1. NaCoGaF6 (No. 163): r2SCAN+U shifted to the HSE06 gap ordinary index n_o at 589 nm (E ⊥ c) 1.45, index of refraction for c-polarized light (589 nm) 1.42
2. VN3S2Br2 (No. 2): r2SCAN+rVV10 shifted to the HSE06 gap 589 nm refractive index along an indicatrix axis inclined at 46° to b 2.33, refractive index (589 nm, 48° from c) 2.61, 589 nm refractive index along an indicatrix axis inclined at 52° to b 2.98
3. PbCdIn2Cl6 (No. 99): r2SCAN shifted to the HSE06 gap+SOC ordinary index n_o at 589 nm (E ⊥ c) 2.08, index of refraction for c-polarized light (589 nm) 2.13
4. BiZnF5 (No. 15): r2SCAN shifted to the HSE06 gap+SOC refractive index (589 nm, 5° from c) 1.65, n (λ = 589 nm, E nearly ⊥ bc) 1.68, n_b(589 nm) 1.68
5. H9Si3N (P-1): r2SCAN+rVV10 shifted to the HSE06 gap refractive index at 589 nm nearly normal to the ab plane 1.65, 589 nm refractive index along an indicatrix axis inclined at 5° to b 1.67, n (λ = 589 nm, E nearly ⊥ bc) 1.68
6. TlNpF5 (No. 71): r2SCAN shifted to the HSE06 gap refractive index n_a at 589 nm 1.48, n_b(589 nm) 1.51, index of refraction for c-polarized light (589 nm) 1.53
7. Ba2Cu2O5 (No. 33): r2SCAN shifted to the HSE06 gap refractive index n_a at 589 nm 2.60, n_b(589 nm) 1.99, index of refraction for c-polarized light (589 nm) 2.50
8. K4RhSbCl12 (P4/mmm): r2SCAN+rVV10 shifted to the HSE06 gap ordinary index n_o at 589 nm (E ⊥ c) 1.88, index of refraction for c-polarized light (589 nm) 1.59
9. Cs3Rb2VF9 (No. 2): r2SCAN+U shifted to the HSE06 gap 589 nm refractive index along an indicatrix axis inclined at 37° to b 1.49, n (λ = 589 nm, E at 7° to a) 1.50, refractive index (589 nm, 23° from c) 1.51
10. Li3Y2BiSe6 (No. 12): r2SCAN shifted to the HSE06 gap+SOC refractive index at 589 nm nearly normal to the ab plane 2.99, n_b(589 nm) 3.16, n (λ = 589 nm, E at 3° to a) 3.17
11. Rb2NaAgSe2 (No. 72): r2SCAN+rVV10 shifted to the HSE06 gap refractive index n_a at 589 nm 2.31, n_b(589 nm) 2.30, index of refraction for c-polarized light (589 nm) 2.35
12. C23H15NO (P-1): r2SCAN+rVV10 shifted to the HSE06 gap 589 nm refractive index along an indicatrix axis inclined at 19° to b 1.79, refractive index (589 nm, 23° from c) 1.95, n (λ = 589 nm, E at 27° to a) 4.86
13. Na2CrVSe4 (No. 10): r2SCAN shifted to the HSE06 gap n_b(589 nm) 2.53, refractive index at 589 nm nearly normal to the ab plane 2.75, n (λ = 589 nm, E at 6° to a) 2.88
14. Ni15O28 (No. 2): r2SCAN+U shifted to the HSE06 gap refractive index (589 nm, 42° from c) 2.52, n (λ = 589 nm, E at 38° to a) 3.28, 589 nm refractive index along an indicatrix axis inclined at 32° to b 3.32
15. K3Sn2Br7 (No. 139): r2SCAN+rVV10 shifted to the HSE06 gap ordinary index n_o at 589 nm (E ⊥ c) 2.53, index of refraction for c-polarized light (589 nm) 2.27
16. PdPuCl6 (No. 12): r2SCAN+rVV10 shifted to the HSE06 gap n_b(589 nm) 2.11, refractive index (589 nm, 56° from c) 2.24, n (λ = 589 nm, E at 34° to a) 4.37
17. FrMoBr6 (No. 15): r2SCAN+U+rVV10 shifted to the HSE06 gap n (λ = 589 nm, E at 19° to a) 1.44, n_b(589 nm) 1.51, refractive index (589 nm, 31° from c) 2.20
18. Cs2SeBr4Cl2 (I4/mmm): r2SCAN+rVV10 shifted to the HSE06 gap ordinary index n_o at 589 nm (E ⊥ c) 2.54, index of refraction for c-polarized light (589 nm) 2.21
19. CsMoO3(IO3) (No. 33): r2SCAN shifted to the HSE06 gap refractive index n_a at 589 nm 2.14, n_b(589 nm) 2.05, index of refraction for c-polarized light (589 nm) 2.06
20. K2AgFeCl6 (No. 14): r2SCAN+U+rVV10 shifted to the HSE06 gap refractive index n_a at 589 nm 2.25, n_b(589 nm) 2.28, refractive index along c* at a wavelength of 589 nm 2.31
21. CdSbO2Cl (P21/m): r2SCAN shifted to the HSE06 gap n (λ = 589 nm, E nearly ⊥ bc) 2.05, n_b(589 nm) 2.14, refractive index (589 nm, 9° from c) 2.15
22. CsYPuI6 (No. 149): r2SCAN+rVV10 shifted to the HSE06 gap ordinary index n_o at 589 nm (E ⊥ c) 2.50, index of refraction for c-polarized light (589 nm) 1.96
23. MgCdPtO4 (No. 74): r2SCAN shifted to the HSE06 gap refractive index n_a at 589 nm 2.14, n_b(589 nm) 2.36, index of refraction for c-polarized light (589 nm) 2.26
24. Cu2NiSnO4 (No. 10): r2SCAN+U shifted to the HSE06 gap refractive index along c* at a wavelength of 589 nm 2.13, n_b(589 nm) 2.37, refractive index n_a at 589 nm 2.40
25. BaMoO3 (No. 20): r2SCAN+U shifted to the HSE06 gap refractive index n_a at 589 nm 2.25, n_b(589 nm) 2.21, index of refraction for c-polarized light (589 nm) 2.72
26. RbKRuCl6 (No. 149): r2SCAN+rVV10 shifted to the HSE06 gap ordinary index n_o at 589 nm (E ⊥ c) 1.85, index of refraction for c-polarized light (589 nm) 1.87
27. In2AlSbSe6 (No. 15): r2SCAN+rVV10 shifted to the HSE06 gap refractive index at 589 nm normal to the bc plane 2.89, n_b(589 nm) 3.10, index of refraction for c-polarized light (589 nm) 3.34
28. Zr2N2Se (No. 194): r2SCAN shifted to the HSE06 gap ordinary index n_o at 589 nm (E ⊥ c) 3.11, index of refraction for c-polarized light (589 nm) 3.20
29. TeO2 (No. 26): r2SCAN+rVV10 shifted to the HSE06 gap refractive index n_a at 589 nm 2.31, n_b(589 nm) 2.23, index of refraction for c-polarized light (589 nm) 2.16; vs expt.: TeO2 (P43212): refractive index = 2.2039 (single crystal, at 1060 nm, in the basal plane, 273 K, 0 °C value of a linear temperature fit); TeO2 (tetragonal, P41212): refractive index = 2.352 (at 1000 nm, along c)
30. CrSn2F6 (No. 2): r2SCAN+U+rVV10 shifted to the HSE06 gap n (λ = 589 nm, E at 30° to a) 1.77, refractive index (589 nm, 59° from c) 1.83, refractive index (589 nm, 31° from c) 1.93
31. C18H24N2O4Pd (No. 2): r2SCAN+rVV10 shifted to the HSE06 gap 589 nm refractive index along an indicatrix axis inclined at 33° to b 1.63, n (λ = 589 nm, E at 48° to a) 1.81, refractive index (589 nm, 34° from c) 1.82
32. Ba3AlN3 (P63/m): r2SCAN shifted to the HSE06 gap ordinary index n_o at 589 nm (E ⊥ c) 3.04, index of refraction for c-polarized light (589 nm) 2.45